DFT results

Within rev-vdW-DF2, B2SeS (space group R3m) is found to have a formation energy from the elements of -0.28 eV/atom.
Ba2RhTaO6 (space group P4/mmm) was studied in DFT-r2SCAN, where its formation energy from the elements equals -2.67 eV/atom.
Within r2SCAN+rVV10, NaCl-type cerium phosphide is found to have a formation energy from the elements of -1.74 eV/atom.
Within DFT-r2SCAN, Ba2CuNiN2 (space group P21/m) (without spin polarization) is found to have a formation energy from the elements of -0.52 eV/atom.
Os4AlSi3 (space group I4/mmm) was studied in DFT-r2SCAN, where its formation energy from the elements equals -0.41 eV/atom.
Ca2Ni2Al (space group C2/c) was studied in DFT-r2SCAN, where its formation energy from the elements equals -0.29 eV/atom.
Rb2CF6 (space group P-4) was studied in DFT-r2SCAN, where its formation energy from the elements equals -2.35 eV/atom.
Within DFT-r2SCAN, ScNi (space group Pnma) (no spin) is found to have a formation energy from the elements of -0.45 eV/atom. In the lab, ScNi (Pm-3m) shows a formation enthalpy of -89.3 kJ/mol (give or take 0.024, by direct synthesis calorimetry).
Within DFT-r2SCAN, La2Ir2Al (space group C2/c) is found to have a formation energy from the elements of -0.88 eV/atom.
Within DFT-r2SCAN, γ-gallium is found to have a formation energy from the elements of 0.08 eV/atom.
Within DFT-r2SCAN, ScRh3B2 (space group P6/mmm) is found to have a formation energy from the elements of -0.71 eV/atom.
D022-TiGa3 was studied in r2SCAN+rVV10, where its formation energy from the elements equals -0.42 eV/atom.
Within DFT-PBE, PaOS (space group P4/nmm) is found to have a formation energy from the elements of -2.68 eV/atom.
Dy5Pd2Pt (space group Cmcm) was studied in DFT-r2SCAN, where its formation energy from the elements equals -0.85 eV/atom.
Within r2SCAN+rVV10, half-Heusler lanthanum platinum bismuthide (space group F-43m) is found to have a formation energy from the elements of -1.15 eV/atom.
ThHfN2 (space group R-3m) was studied in DFT-r2SCAN, where its formation energy from the elements equals -1.80 eV/atom.
Within DFT-r2SCAN, Eu2O2Br (space group I4/mmm) is found to have a formation energy from the elements of -2.99 eV/atom.
Within DFT-r2SCAN, BaIr4Al4 (space group P4/nmm) is found to have a formation energy from the elements of -0.90 eV/atom.
Within DFT-r2SCAN, Ca2Rh2Al (space group Immm) is found to have a formation energy from the elements of -0.67 eV/atom.
La2NiC2 (space group I4/mmm) was studied in DFT-r2SCAN, where its formation energy from the elements equals -0.14 eV/atom.
Within DFT-r2SCAN, Pt2GaPb2 (space group P-3m1) is found to have a formation energy from the elements of -0.35 eV/atom.
Within DFT-r2SCAN, Pt2In2Sn (space group P63/mmc) is found to have a formation energy from the elements of -0.56 eV/atom.
Within DFT-r2SCAN, MgCuAs (space group P4/nmm) is found to have a formation energy from the elements of -0.43 eV/atom.
Within r2SCAN+rVV10, Tl2B3N3S (space group P321) is found to have a formation energy from the elements of -1.04 eV/atom.
AgNbSe3 (space group Cmcm) was studied in DFT-r2SCAN, where its formation energy from the elements equals -0.64 eV/atom.
Within r2SCAN+rVV10, Na2PbF6 (sodium hexafluoroplumbate) (space group Immm) is found to have a formation energy from the elements of -2.59 eV/atom.
Na3YCl6 (space group P-31c) was studied in r2SCAN+rVV10, where its formation energy from the elements equals -2.36 eV/atom.
Within DFT-r2SCAN, CsScInF7 (space group Pmma) is found to have a formation energy from the elements of -3.47 eV/atom.
Within r2SCAN+rVV10, Zr2WTc (space group Fm-3m) is found to have a formation energy from the elements of 0.00 eV/atom.
Within DFT-r2SCAN, BaY2MgO5 (space group Immm) is found to have a formation energy from the elements of -3.43 eV/atom.
Within DFT-r2SCAN, KNaZnO2 (space group C2/c) is found to have a formation energy from the elements of -1.52 eV/atom.
PbGeS2 (space group P1) was studied in r2SCAN+rVV10, where its formation energy from the elements equals -0.47 eV/atom.